MgSrNH (R3m); TPSS; V/N: 15 Å^3/atom
SnZnSeO6 (P312); DFT-r2SCAN; V/N: 11 Å^3/atom
Pd6GeSi2 (P-62m); rVV10; V/N: 15 Å^3/atom
WCo (Pm-3m); DFT-r2SCAN (remark: not the ground state); V/N: 13 Å^3/atom
CaSe (P63/mmc); MACE-MPA-0 (machine-learned potential); V/N: 32 Å^3/atom
AlB2-type VB2 (P6/mmm); DFT-PBEsol; V/N: 8 Å^3/atom; vs expt.: volume = 7.93 Å³/atom (295 K, diffraction)
LuBa2PO6 (Fm-3m), biaxial ε∥ = +0.8%, (001) plane; DFT-PBEsol; V/N: 13 Å^3/atom
Sc3C (R-3c); DFT (LDA); V/N: 18 Å^3/atom
CuBa4 (Pm-3m); r2SCAN+D3(BJ)-ATM; V/N: 54 Å^3/atom
Ba2ZnO2ClBr (I4mm); DFT-r2SCAN; V/N: 21 Å^3/atom
ScSnTe3 (P-31m); HSE06+D3(BJ); V/N: 31 Å^3/atom
Cd6HgSeTe6 (R3m); DFT-r2SCAN; V/N: 34 Å^3/atom
Al4P3Bi (R3m); rev-vdW-DF2; V/N: 23 Å^3/atom
Zr2As2TeSe (Imm2); DFT-r2SCAN; V/N: 22 Å^3/atom
FeVSb (P63/mmc); DFT-r2SCAN (remark: doubtful: the cells may differ in a second way, such as a distortion that only some of them made, so their differences needn't come from the stated change); V/N: 15 Å^3/atom
Li3IrO4 (Cmmm); HISS (remark: not the ground state); V/N: 9 Å^3/atom
Al2Nb5TiC4 (P3m1); r2SCAN+rVV10; V/N: 13 Å^3/atom
Ga4CaP4S (R3m); PET-MAD-S 1.6 (machine-learned potential); V/N: 22 Å^3/atom
CuAcF6 (C2/m); DFT-HSE06; V/N: 13 Å^3/atom
TiAl2MgO6 (R-3); rigid-ion Morse (force field); V/N: 10 Å^3/atom
Cu2B2SSe3 (C2); DFT-PBEsol; V/N: 16 Å^3/atom
AlTaTi6C4 (P-6m2); PET-MAD-S 1.6 (machine-learned potential); V/N: 13 Å^3/atom
rock-salt CaO (Fm-3m), +1.6% uniaxial strain along [110]; rigid-ion Morse (force field); V/N: 14 Å^3/atom; vs expt.: unstrained CaO (Fm-3m): volume = 13.94 Å³/atom (298 K, diffraction)
Ni2CuAl (Pmmm); WC; V/N: 11 Å^3/atom
In2Mg6N (P4/mmm); DFT-r2SCAN; V/N: 19 Å^3/atom
BiPtLaO6 (P312); HISS; V/N: 14 Å^3/atom
ZrSiC2 (P3m1); AM05; V/N: 13 Å^3/atom
ordered Mg0.375Cd0.625S (R3m); vdW-DF-cx; V/N: 25 Å^3/atom
Pd3NiV8 (C2/m); DFT-PBEsol; V/N: 13 Å^3/atom
GaB2P2Sb (P3m1), at 5 GPa; DFT-PBEsol; V/N: 16 Å^3/atom
MnCuLaGe2 (I-4m2); DFT-HSE06 (remark: doubtful); V/N: 19 Å^3/atom
PdHf (P4/nmm); PET-OMat-S (machine-learned potential); V/N: 18 Å^3/atom